DFT results

Task: estimate the optPBE-vdW result for trigonal MgCdSTe (P3m1).
Answer: atomic volume 30.0 Å^3/atom

Q: What does SevenNet-0 (machine-learned potential) give for Ba4MgAl (P4/mmm)?
A: The atomic volume is 48.1 Å^3/atom.

Q: What does PET-OMAD-S+D3(BJ) (machine-learned potential) give for tetragonal Cs2PbClBr5 (I4mm)?
A: The atomic volume is 32.2 Å^3/atom.

Q: What does r²SCAN give for TaRhCoCu (F-43m)?
A: The atomic volume is 13.2 Å^3/atom.

Q: What does GGA-PBEsol give for rhombohedral ordered MgS0.5Se0.5 (R-3m) (P = 10 GPa)?
A: The atomic volume is 16.8 Å^3/atom.

Task: estimate the DFT-LDA result for AlGeTe3 (P-31m).
Answer: atomic volume 28.6 Å^3/atom

Task: estimate the r²SCAN result for orthorhombic ordered Ge0.5Sn0.5O2 (Pmmm).
Answer: atomic volume 10.8 Å^3/atom

Q: What does GGA-PBEsol give for hexagonal YRh (P63/mmc)?
A: The atomic volume is 21.5 Å^3/atom.
In experiments on YRh (Pm-3m), the volume is 19.77 Å³/atom (diffraction).

Task: estimate the vdW-DF3-opt1 result for NbMoVCrC2 (P4mm).
Answer: atomic volume 11.4 Å^3/atom

Task: estimate the GGA-PBEsol result for HfFe5 (F-43m) (at 2.5 GPa).
Answer: atomic volume 12.3 Å^3/atom

Task: estimate the r2SCAN+D3(BJ) result for monoclinic Ir2SeSF2 (Pm).
Answer: atomic volume 16.5 Å^3/atom

Q: What does mBEEF give for cubic Pb3As4 (P-43m)?
A: The atomic volume is 30.7 Å^3/atom.